First-principles data

When antiperovskite AlCLu3 (Pm-3m) (same cell size and shape as Lu3TlC) is calculated with PET-MAD-S 1.6 (machine-learned potential) (remark: without LO-TO splitting), the highest optical phonon frequency at Γ is 415 cm⁻¹.
We ran PET-OMat-S (machine-learned potential) on Pt4TaV3 (Pmm2) (remark: without LO-TO splitting) and found that its highest optical phonon frequency at Γ is 279 cm⁻¹.
When AsHgInS (R3m) is calculated with SOGGA (remark: without LO-TO splitting), the highest optical phonon frequency at Γ is 279 cm⁻¹.
When As3Ga2In3N2 (Cm) is calculated with MACE-MPA-0 (machine-learned potential) (remark: without LO-TO splitting), the highest optical phonon frequency at Γ is 475 cm⁻¹.
We ran rigid-ion Morse (force field) on Mg7NiO8 (P4/mmm) (remark: without LO-TO splitting) and found that its highest optical phonon frequency at Γ is 670 cm⁻¹.
We ran PET-OMAD-S (machine-learned potential) on IrCu5 (P4/mmm) (remark: without LO-TO splitting) and found that its highest optical phonon frequency at Γ is 251 cm⁻¹.
We ran rVV10 on C6H2B2Cl2O4 (P-1) (at a pressure of 2 GPa) (remark: without LO-TO splitting) and found that its highest optical phonon frequency at Γ is 3194 cm⁻¹.
When MoSiZr (I4/mmm) is calculated with GGA-PBEsol (remark: without LO-TO splitting), the highest optical phonon frequency at Γ is 361 cm⁻¹.
We ran HSE on SrNi2Ga2 (P4/nmm) (remark: without LO-TO splitting) and found that its highest optical phonon frequency at Γ is 216 cm⁻¹.
We ran MACE-MPA-0 (machine-learned potential) on FeMoV6 (Cmmm) (remark: without LO-TO splitting) and found that its highest optical phonon frequency at Γ is 289 cm⁻¹.
We ran r²SCAN on MnZn3Te2Se2 (Cmm2) (remark: not the ground state; without LO-TO splitting) and found that its highest optical phonon frequency at Γ is 239 cm⁻¹.
We ran GGA-PBEsol on AlCaF6In (P312) (remark: without LO-TO splitting) and found that its highest optical phonon frequency at Γ is 554 cm⁻¹.
We ran PET-OMat-S (machine-learned potential) on AuCu11In2Sc2 (I4/mmm) (remark: without LO-TO splitting) and found that its highest optical phonon frequency at Γ is 245 cm⁻¹.
We ran PET-OMAD-S (machine-learned potential) on MgPb2Sn2S5 (R3m) (remark: without LO-TO splitting) and found that its highest optical phonon frequency at Γ is 284 cm⁻¹.
We ran SevenNet-0 (machine-learned potential) on BaGeMg4Si2 (P4/mmm) (remark: without LO-TO splitting) and found that its highest optical phonon frequency at Γ is 305 cm⁻¹.
When Na2InGaSe4 (Amm2) is calculated with MACE-MPA-0 (machine-learned potential) (remark: without LO-TO splitting), the highest optical phonon frequency at Γ is 224 cm⁻¹.
When Cl6Fr2InK (Fm-3m) is calculated with GGA-PBEsol (remark: without LO-TO splitting), the highest optical phonon frequency at Γ is 286 cm⁻¹.
When YRh2B2C (I4/mmm) is calculated with PET-OMat-S (machine-learned potential) (remark: without LO-TO splitting), the highest optical phonon frequency at Γ is 1254 cm⁻¹.
We ran MACE-MPA-0 (machine-learned potential) on InFe5S8 (C2/m) (remark: without LO-TO splitting) and found that its highest optical phonon frequency at Γ is 326 cm⁻¹.
When BN2Sc (P3m1) is calculated with PET-MAD-S 1.6 (machine-learned potential) (remark: without LO-TO splitting), the highest optical phonon frequency at Γ is 1119 cm⁻¹.
When KBiHf2O6 (Amm2) is calculated with PET-OMat-S (machine-learned potential) (remark: without LO-TO splitting), the highest optical phonon frequency at Γ is 750 cm⁻¹.
When molybdenum phosphide (P63/mmc) (+2% isotropic strain within the (0001) plane) is calculated with GGA-PBEsol (remark: without LO-TO splitting), the highest optical phonon frequency at Γ is 450 cm⁻¹. Experiment gives unstrained MoP (P-6m2) a highest zone-centre phonon of 409 cm⁻¹ (single crystal, Raman at room temperature).
When CaCuFeP2 (I-4m2) is calculated with MACE-MPA-0 (machine-learned potential) (remark: not the ground state; without LO-TO splitting), the highest optical phonon frequency at Γ is 292 cm⁻¹.
We ran PET-OMAD-S (machine-learned potential) on InNb2 (I4/mmm) (remark: without LO-TO splitting) and found that its highest optical phonon frequency at Γ is 190 cm⁻¹.
We ran PET-MAD-S 1.6 (machine-learned potential) on Ag2Bi3Cu (P3m1) (remark: doubtful: it relaxed to a cell whose proportions differ from the given one's by over 8%; without LO-TO splitting) and found that its highest optical phonon frequency at Γ is 193 cm⁻¹.
We ran PET-OMat-S+D3(BJ) (machine-learned potential) on C2H6Zn (P21/c) (at a pressure of 6 GPa) (remark: without LO-TO splitting) and found that its highest optical phonon frequency at Γ is 3117 cm⁻¹.
When Pb4Se7TeZn4 (P3m1) is calculated with PET-OMat-S (machine-learned potential) (remark: without LO-TO splitting), the highest optical phonon frequency at Γ is 197 cm⁻¹.
When Ag3Nb2Ru (P63/mmc) is calculated with GGA-PBEsol (remark: without LO-TO splitting), the highest optical phonon frequency at Γ is 354 cm⁻¹.
When F6NiRh (P312) is calculated with PET-OMat-S (machine-learned potential) (remark: without LO-TO splitting), the highest optical phonon frequency at Γ is 576 cm⁻¹.
When Ni3Pd (I4/mmm) is calculated with EAM (force field) (remark: without LO-TO splitting), the highest optical phonon frequency at Γ is 280 cm⁻¹.
When Co4Mn3Pd (P-4m2) is calculated with PET-OMat-S (machine-learned potential) (remark: without LO-TO splitting), the highest optical phonon frequency at Γ is 261 cm⁻¹.
When Pd4Si5V (P3m1) is calculated with MACE-MPA-0 (machine-learned potential) (remark: without LO-TO splitting), the highest optical phonon frequency at Γ is 321 cm⁻¹.